Calculated properties

HSE06+D3 gives a two-dimensional structure of MgTe (magnesium telluride) in R-3m, #166 (2-layer stack) a calculated minimum vertical band gap of 3.633 eV. As measured, bulk MgTe (F-43m) has a band gap of 3.6 eV.
r2SCAN meta-GGA gives a (010)-oriented surface of Li2TlCl3 in Immm, #71 (7.7 Å thick) a calculated minimum vertical band gap of 3.893 eV.
HISS predicts that a two-dimensional structure of In2SiS3 in P-1, #2 (3-layer stack) has a calculated minimum vertical band gap of 2.648 eV and a hole effective mass (harmonic mean over directions) of 2.024 m_e.
DFT-LDA predicts that the (100) surface of CsNaTe in P4/nmm (10.5 Å film) has a calculated minimum vertical band gap of 1.763 eV.
HSE06 hybrid DFT predicts that a (100)-oriented surface of ZrSnS4 in P21, #4 (6.2 Å thick) has a calculated minimum vertical band gap of 2.589 eV.
r²SCAN+rVV10 predicts that the (100) surface of In2Ga3Sb5 in I-4m2 (4.4 Å film) has a calculated minimum vertical band gap of 0.954 eV. Experimentally, bulk Ga0.6In0.4Sb (alloy, F-43m) has a band gap of 0.4 eV (polycrystal, 300 K, electrical and optical).
HSE06 hybrid DFT predicts that Hf2ZrSiC4 in P3m1 has a calculated minimum vertical band gap of 1.983 eV and a hole effective mass (harmonic mean over directions) of 0.881 m_e.
HLE16 predicts that BaCdOS in P63mc, #186 has a calculated minimum vertical band gap of 3.298 eV.
HSEsol predicts that a (11-20)-oriented surface of YTlSeTe in P-6m2, #187 (6.3 Å thick) has a calculated minimum vertical band gap of 2.002 eV.
HSE06 hybrid DFT predicts that B2PSb in R3m has a calculated minimum vertical band gap of 2.255 eV.
optPBE-vdW gives a (100)-oriented surface of ordered Cd0.8Hg0.2O in C2/m, #12 (4.8 Å thick) (remark: doubtful: the gap is so narrow that the bands may be crossed or inverted) a calculated minimum vertical band gap of 0.347 eV.
HSE12s gives a (110)-oriented surface of ZnSnBi2 in I-42d, #122 (9.1 Å thick) a calculated minimum vertical band gap of 0.654 eV.
HSE06 hybrid DFT gives SnBr2 (tin(II) bromide) in P63/m, #176 a calculated minimum vertical band gap of 3.359 eV. Experimentally, SnBr2 (Pnma) has a band gap of 3.5 eV (single crystal, 300 K, optical absorption).
HSE06 hybrid DFT predicts that a (11-20)-oriented surface of MgPb3S4 in R-3m, #166 (4.0 Å thick) has a calculated minimum vertical band gap of 3.159 eV.
HSE06 hybrid DFT predicts that a (001)-oriented surface of ZnSi2O5 in Cmcm, #63 (14.6 Å thick) has a calculated minimum vertical band gap of 5.034 eV.
HISS gives PbHfO3 (lead hafnate) in R-3, #148 a calculated minimum vertical band gap of 5.347 eV. In the lab, PbHfO3 (perovskite, Pbam) shows a band gap of 3.4 eV (optical measurement).
HSEsol gives a (110)-oriented surface of stetindite (cerium(IV) silicate) (9.9 Å thick) a calculated minimum vertical band gap of 3.397 eV.
HSE06 hybrid DFT gives a (001)-oriented surface of NaIn2I3 in Immm, #71 (21.5 Å thick) a calculated minimum vertical band gap of 2.406 eV.
HSE12 predicts that the (001) surface of KAsF6 in C2/m (8.4 Å film) has a calculated minimum vertical band gap of 9.258 eV.
r²SCAN+D3(BJ)-ATM gives a (010)-oriented surface of Cd2ZnSe3 in Imm2, #44 (12.6 Å thick) a calculated minimum vertical band gap of 1.691 eV. Experiment gives bulk Cd2ZnSe3 (alloy, P63mc) a band gap of 1.99 eV (295 K, photoluminescence).
HSE06 hybrid DFT predicts that a (010)-oriented surface of BaMgSi in Pnma, #62 (9.5 Å thick) has a calculated minimum vertical band gap of 0.530 eV.
GGA-PBEsol predicts that a (010)-oriented surface of CdHg2STe2 in Cmc21, #36 (7.7 Å thick) has a calculated minimum vertical band gap of 0.915 eV.
N12-SX gives a (010)-oriented surface of InAlTe3 in Cc, #9 (12.9 Å thick) a calculated minimum vertical band gap of 1.841 eV.
MS-PBEl gives a (100)-oriented surface of Sr2Cu2ZnO2S2 in I4/mmm, #139 (7.9 Å thick) a calculated minimum vertical band gap of 0.905 eV.